Within DFT-r2SCAN, Al1 Bi3 In4 Sb2 in C2 is found to have a volume of 35.8 Å³ per atom. Within DFT-HSE06, In4 Sn1 in C2/m is found to have a volume of 26.8 Å³ per atom. Within PET-OMat-S (machine-learned potential), S8 Ti3 Zr1 in R-3m (at 3 gigapascals) is found to have a volume of 19.6 Å³ per atom. Within DFT-r2SCAN, H1 Na3 Te1 in Pm-3m is found to have a volume of 21.0 Å³ per atom. Al1 Cs1 Te2 in C2/c was studied in DFT-HSE06, where its volume equals 42.8 Å³ per atom. Ag2Ga2SSe3 in C2 was studied in PET-OMat-S (machine-learned potential), where its volume equals 24.8 Å³ per atom. Within optB86b-vdW, Al1 As1 In2 N2 in P3m1 is found to have a volume of 17.7 Å³ per atom. Within DFT-PBEsol, Ge1 H6 Rb2 Si1 in Pm is found to have a volume of 17.2 Å³ per atom. Ba1 Cd1 O1 Se1 in P63mc was studied in SevenNet-0 (machine-learned potential), where its volume equals 26.5 Å³ per atom. Within r²SCAN+rVV10, low-pressure magnesium boronitride (+0.75% (0001) biaxial strain) is found to have a volume of 12.4 Å³ per atom. Experiment gives unstrained Mg3BN3 (P63/mmc) a volume of 12.46 Å³/atom (diffraction). Co1 Ru5 Ta2 in I4/mmm (at 6 gigapascals) was studied in r²SCAN+SOC, where its volume equals 13.8 Å³ per atom. Within DFT-PBEsol, ZrGeO4 (zirconium orthogermanate) in Cmmm (+1.5% (001) biaxial strain) is found to have a volume of 11.4 Å³ per atom. Experiment gives unstrained ZrGeO4 (I41/a) a volume of 10.41 Å³/atom (diffraction). Within DFT-PBEsol, N2 O1 Sc1 Ta1 in Ima2 is found to have a volume of 11.5 Å³ per atom. Al4 Ir5 Mo2 Ru1 in I4/mmm was studied in DFT-PBEsol, where its volume equals 13.7 Å³ per atom. Within rVV10, CH3Cl in Cmc21 is found to have a volume of 11.1 Å³ per atom. Within DFT-PBEsol, Pb4CdTe5 in R-3m is found to have a volume of 32.0 Å³ per atom. Within CHGNet 0.3.0 (machine-learned potential), PtCoO2 in R-3m is found to have a volume of 10.7 Å³ per atom. Within DFT-r2SCAN, Cd2 S1 Se2 Zn1 in P3m1 is found to have a volume of 25.6 Å³ per atom. Cs1 F4 Tl1 Zn1 in I4mm was studied in DFT (LDA), where its volume equals 16.8 Å³ per atom. Cd8 Se1 Te7 in P-4m2 was studied in r²SCAN+D3(BJ)-ATM, where its volume equals 33.9 Å³ per atom. Within GFN1-xTB (tight binding), Al1 As2 Ga2 P1 in I-4m2 (-0.8% (001) biaxial strain) is found to have a volume of 22.5 Å³ per atom. Within PET-OMAD-S (machine-learned potential), Ba2AuP in R3m is found to have a volume of 35.1 Å³ per atom. Al4 Hf1 Ir5 in P4/mmm was studied in DFT-r2SCAN, where its volume equals 14.2 Å³ per atom. infinite-layer SrCuO2 in P4/mmm (-0.8% (001) biaxial strain) was studied in DFT-r2SCAN, where its volume equals 13.0 Å³ per atom.